| Crystal | Space group | System | Functional | Remark | Result | measured |
|---|---|---|---|---|---|---|
| WMoNb₂Ta₈ | I4/mmm | - | SevenNet-0 (machine-learned potential) | - | volume 17.8 Å³ per atom | - |
| RhYC | P4₂/mmc | - | HSE06 | - | formation energy -0.58 eV per atom | - |
| Re₃NbSe₆Te₂ | P3m1 | - | OFR2 | - | density of states within about 0.4 eV of the Fermi level 0.778 states/eV per atom | - |
| Be₄MgSSe₄ | R3m | +3% biaxial strain in (10-10), no Poisson relaxation | PET-OMAD-S (machine-learned potential) | - | energy relative to the unstrained cell 16.53 meV/atom; mean in-plane stress, positive in tension 4.626 GPa | - |
| Ag2SnSe2Te | Cmc21 | at 1.5 GPa | MACE-MPA-0 (machine-learned potential) | - | volume 29.4 Å³ per atom | - |
| Bi₆GeTe₃Se₂ | C2/m | - | PBEsol | - | density 8.796 g/cm³; mean distance to the nearest neighbour 3.005 Å; lattice constant a 7.053 Å; lattice constant b 12.71 Å; lattice constant c 8.270 Å; β of the conventional cell 108.0 ° | - |
| Sr2Ni2Al | Immm | - | LDA | doubtful: it includes the strain energy of another functional's geometry | formation energy -0.16 eV per atom | - |
| Zr₆SiP₂ | P-62m | - | PET-OMAD-S (machine-learned potential) | - | formation energy -1.03 eV per atom | - |
| BiAs₂Te₃ | P-3m1 | - | r2SCAN+D3(BJ) | - | formation energy -0.05 eV per atom | - |
| N | C2/m | at 1.5 GPa | PBEsol+D3(BJ) | - | electron effective mass 1.86 electron masses | - |
| zinc-blende GaN | F-43m | - | PBEsol | without LO-TO splitting | highest zone-center phonon 537 cm⁻¹ | highest zone-centre phonon = 552 cm⁻¹ |
| tritin tetroxide (Sn₃O₄) | P2₁/c | [001] axis strained uniaxially by -0.75% | r2SCAN+rVV10 | - | volume 16.1 Å³ per atom | - |
| ZnIrLaCa | Amm2 | - | PBEsol | - | lowest optical phonon at the zone centre (negative if imaginary) 78.19 cm⁻¹ | - |
| ScB₂N₃ | P-6m2 | - | SCAN+rVV10 | - | calculated band gap 0.00 eV | - |
| Ag₇Pt₃ | C2/m | (001)-plane biaxial strain: +0.75% | HSE06 | - | calculated band gap 0.00 eV | - |
| TiHfP | P-62m | [11-20] axis strained uniaxially by +1% | LAK | - | reflectance at 589 nm 61.05 %; refractive index at 589 nm 2.994; extinction coefficient at 589 nm 3.846; refractive index at 193 nm 2.318; extinction coefficient at 193 nm 1.945 | - |
| SnHgAg₂S₂Se₂ | Cm | - | r2SCAN+D3(BJ) | doubtful: it includes the strain energy of another functional's geometry | energy relative to the Fmm2 order -0.967 meV/atom | - |
| Li2BaGeSTeSe2 | Cm | on the lattice of Li2BaSiSTeSe2 | HSE06 | - | calculated smallest direct gap 1.976 eV | - |
| LaBa₂SbO₆ | R-3 | - | LDA | - | electron effective mass 0.63 electron masses | - |
| Mg3Nb2O8 | C2/m | -1% uniaxial strain along [100] | r2SCAN | - | lattice constant a 10.37 Å; lattice constant b 6.085 Å; lattice constant c 5.168 Å; density 4.223 g/cm³; mean distance to the nearest neighbour 1.905 Å; shortest distance from Mg to its first shell of neighbours 2.064 Å | - |
| TlBa₂PCl₂ | P-6m2 | [1-100] axis strained uniaxially by -0.75% | MACE-MPA-0 (machine-learned potential) | - | volume 36.0 Å³ per atom | - |
| In₃AgAu₃Pd₂ | P-62m | P = 5 GPa | PBEsol+SOC | - | density of states within about 0.2 eV of the Fermi level 0.322 states/eV per atom | - |
| PdAu | R-3m | +3% biaxial strain in the (11-20) plane, other dimensions held | PET-OMAD-S (machine-learned potential) | - | energy relative to the unstrained cell 31.84 meV/atom; mean in-plane stress, positive in tension 9.982 GPa | - |
| Ga₂SrTe₄ | Cccm | - | GLLB-SC | - | hole mass (harmonic mean over directions) 0.309 m_e | - |
| GeMo2C2Sn | I-4m2 | - | PBEsol | - | density of states within about 0.2 eV of the Fermi level 0.752 states/eV per atom | - |
| Zn₂Ti₅ | C2/m | - | PBEsol | - | volume 15.5 Å³ per atom | - |
| ordered ZnSe₀.₁₂₅Te₀.₈₇₅ | Pmm2 | [100], [001] shear strain component = +3.6% | HSE06 | - | onset of strong absorption (10 per μm) 3.203 eV; reflectance at 589 nm 24.49 %; refractive index at 589 nm 2.959; extinction coefficient at 589 nm 0.025; refractive index at 193 nm 1.671 | - |
| RuCe₂LiO₆ | C2/m | - | TASK | - | largest spin moment on one atom 1.150 μB | - |
| Pd₃CuSr₂P₄ | P-4m2 | (001)-plane biaxial strain: +3% | PBEsol | - | calculated band gap 0.00 eV | - |
| Pt₆Pd₂Si | Immm | [010] axis strained uniaxially by -1.5% | rMS-RPBEl | - | density of states within about 0.2 eV of the Fermi level 1.002 states/eV per atom | - |
| strontium orthovanadate (Sr₃V₂O₈) | C2 | - | LDA | doubtful | hole mass (harmonic mean over directions) 2.646 m_e | - |
| FePt2Ga | P4/mmm | - | LDA | - | volume 13.6 Å³ per atom | - |